Simulation summary

With the study of adsorption in BEEF-vdW (on RPBE's structures), we obtain for the (112) surface of Mg7In4 (C2/m) (slab: large) a spread of the adsorption energy of Cl over BEEF-vdW's ensemble of 0.25 eV.
Calculations on palladium(II) selenide (R-3m, #166) with r²SCAN+rVV10 yield a volume of 19 Å³/atom. In experiments on PdSe (P42/mbc), the volume is 19.50 Å³/atom (153 K, diffraction).
Calculations on Bi2GeTe4 (R-3m, #166) with HSE06 yield a calculated least direct gap of 0.83 eV and a calculated band gap with spin-orbit coupling of 0.07 eV. Experiment gives it a band gap of 0.2 eV (0 K) and a band gap of 0.19 eV (trigonal).
Calculations on Ba2ZnTeO6 (C2/m, #12) with HSE06 yield a calculated band gap of 4.0 eV. In the lab, Ba2ZnTeO6 (12-layer polytype, R-3m) shows a band gap of 3.52 eV (powder, UV-visible absorption).
With r²SCAN+rVV10, we obtain for the (001) Sc3RuSi3 surface (Pnma, #62) a work function of 3.6 eV.
With r²SCAN+rVV10, we obtain for AgBi2S3Cl (P21/m, #11) a bulk modulus of 57 GPa.
With evGW0, we obtain for Ag2GaBS4 (I-4) a calculated band gap of 3.1 eV.
With r2SCAN, we obtain for O_{i} in MAX-phase Ti2AlN a binding energy of one added O atom of 3.75 eV, a volume that one added O atom takes up of 3.1 Å³ and a change of the cell's net moment with one O atom added of 0.00 μB.
With HSE06, we obtain for La2Sn2O7 (Fd-3m) a calculated least direct gap of 4.40 eV and a calculated band gap with spin-orbit coupling of 4.39 eV. Measurements on it find a band gap of 4.3 eV (pyrochlore).
Calculations on Ca2Al3Si (P6/mmm, #191) with r2SCAN yield a volume of 24 Å³/atom.
Calculations on yttrium molybdate (C2/c, #15) with DD-r²SCANH with spin-orbit coupling yield a calculated band gap of 5.6 eV. Experiment gives Y2Mo3O12 (phase not stated) an optical gap of 4.1 eV (undoped, sol-gel sample, absorbs water, optical absorption).
Calculations on the (110) surface of Co2GaSn (Fm-3m) with r2SCAN yield a surface energy of 1.1 J/m2.
Calculations on interstitial Mn in Ba2NiUO6 (Fm-3m) with r²SCAN+U yield a volume that one added Mn atom takes up of 29.4 Å³ and a change of the cell's net moment with one Mn atom added of 5 μB.
Calculations on Cu2GeTeS2 (Cc, #9) with r²SCANh yield a volume of 21 Å³/atom.
With band alignment in G0W0 (on r²SCAN's bands), we obtain for the (101) CaFe2O4-type calcium gallate surface an ionisation energy by G0W0 of 8.99 eV and an electron affinity by G0W0 of 3.21 eV.
With r²SCAN+U, we obtain for Co16GeO3(CO3)15 (R32, #155) a volume of 10 Å³/atom.
With r2SCAN, we obtain for an isolated Ba impurity in cobalt digermanide (Cmce, #64) a heat of solution of Ba of 1.84 eV, a heat of solution of Ba at saturation of 3.73 eV and a change of volume by one atom of Ba of 22.4 Å³.
With the study of adsorption in HSE06 (starting from r²SCAN+rVV10's structures), we obtain for the (100) MgP2 surface (Pna21, #33) an adsorption energy of CO by HSE06 of -0.37 eV.
Calculations on TaV (Cmmm, #65) with r2SCAN (remark: 57% if the elements aren't told apart) yield a share of the equilibrium shape on its main form of face of 34 %.
Calculations on MgGa2GeN4 (Pmn21, #31) with r²SCAN+rVV10 yield a formation energy of -0.7 eV/atom.
With r2SCAN, we obtain for neodymium tungstate (C2/c, #15) a formation energy of -2.8 eV/atom. As measured, it has a formation enthalpy of -4580.6 kJ/mol, or -2.7926 eV/atom.
With r2SCAN, we obtain for the (0001) Hf2Zr2Al3 surface (P6/mmm, #191) (slab: large) an adsorption energy of H by r2SCAN of -1.193 eV.
Calculations on layered perovskite KLaTiO4 with G0W0 with the Bethe-Salpeter equation (from r²SCAN) (remark: estimated for the indirect exciton, with the direct one at 4.28 eV) yield a calculated optical gap by G0W0 and the Bethe-Salpeter equation of 4.15 eV. In the lab, it shows a band gap of 4.09 eV (powder).
With r²SCAN+D4, we obtain for SbSiTe3 (R-3, #148) a net magnetic moment of 0.0 μB/atom.
Calculations on the (11-1) DyWO4 surface (P2/c, #13) with r²SCAN+rVV10 (remark: 4f levels left out) yield a semilocal electron affinity of 3.63 eV and a semilocal ionisation energy of 4.00 eV.
With r²SCAN+U, we obtain for ZnNiW2O8 (P2/c, #13) a calculated band gap of 3.1 eV.
With the study of a defect in DD-RSH-CAM (in r²SCAN's lattice), we obtain for Ti_{Hf} in HZO (P21/c, #14) a defect's donor level by DD-RSH-CAM, below the conduction-band bottom of 5.02 eV.
Calculations on the (11-20) surface of InGeO2 (R-3m) with r2SCAN yield a work function of 5.2 eV.
With r²SCAN+rVV10, against HSE06's band edges, we obtain for K_{Sr} in Sr2(O2)F2 (C2/m, #12) a defect's acceptor level, above the valence-band top of 1.99 eV and a defect's deepest level, from the nearer band edge of 1.99 eV.
Calculations on RbPO2NH (R-3) with r2SCAN yield a net magnetic moment of 0.0 μB/atom.
With r2SCAN, we obtain for MnCo2Al4 (I4/mmm, #139) a mean surface energy of the equilibrium shape of 1.72 J/m², a share of the equilibrium shape on its main form of face of 40 %, a flatness of the equilibrium shape of 1.216, an elongation of the equilibrium shape of 1, a sphericity of the equilibrium shape of 0.92 and a formation energy of a 5 nm particle of -0.228 eV per atom.
With r2SCAN, we obtain for PdSbO4 (P21/c, #14) a net magnetic moment of 0.0 μB/atom.